Calculated properties

r²SCAN+D3(BJ)-ATM predicts that K2HfCl2I4 in C2/m has an average volume per atom of 36.4 A^3/atom.
optB86b-vdW gives monoclinic Al1 Rh1 Ru2 in #10 a density of electronic states g(E) within roughly 0.2 eV on either side of the Fermi level of 1.094 states/eV per atom and an average Fermi velocity of 3.304 10⁵ m/s.
HSE06 gives monoclinic ordered Y$_{2}$In$_{0.5}$Ga$_{1.5}$Se in #6 a theoretical bandgap of 0.00 eV.
HISS+SOC predicts that Pb5Se4Te in C2/m has a theoretical smallest direct gap of 0.315 eV.
PET-OMat-S (machine-learned potential) gives Heusler TiFe2Sn in Fm-3m an E$_{f}$ of -0.28 eV atom⁻¹.
r2SCAN predicts that tetragonal ordered Mg$_{0.5}$Zn$_{0.5}$Te in #115 (+0.5% biaxial strain in the (100) plane) has a c lattice constant of 6.368 Å, a volumetric mass density of 4.575 g/cm³, an average nearest-neighbor distance of 2.702 Å, a shortest center-to-vertex distance in the Te coordination polyhedron of 2.673 Å, a maximum first-shell Te–neighbour separation r$_{max}$ of 2.787 Å and an out-of-plane strain ε$_{⊥}$ for the (100) orientation of -0.379 %.
PBEsol gives orthorhombic Ca1 Ga1 Pt2 Sr1 in #44 (-1% biaxial strain in the (010) plane) a lowest q = 0 optical phonon frequency ν$_{opt}$ (minus sign if imaginary) of 86.22 cm^-1.
PBEsol gives Ag2VPO6 in C2/m (at 4 GPa) a static dielectric constant κ of 17.3.
rigid-ion Morse (force field) predicts that cubic BaTiO$_{3}$ has an average volume per atom of 12.8 A^3/atom. Experimentally, BaTiO3 (Pm-3m) has a volume of 12.87 Å³/atom (diffraction).
HSE06 gives hexagonal Cs1 Lu1 O2 in #194 a theoretical bandgap of 4.02 eV.
r2SCAN predicts that monoclinic Ag2 Bi1 Sb1 Se4 in #10 has an E$_{f}$ of -0.26 eV atom⁻¹.
r2SCAN gives tetragonal C1 Ge4 Si5 in #119 (+2.4% shear strain between [110] and [001]) a lowest q = 0 optical phonon frequency ν$_{opt}$ (minus sign if imaginary) of 84.75 cm^-1.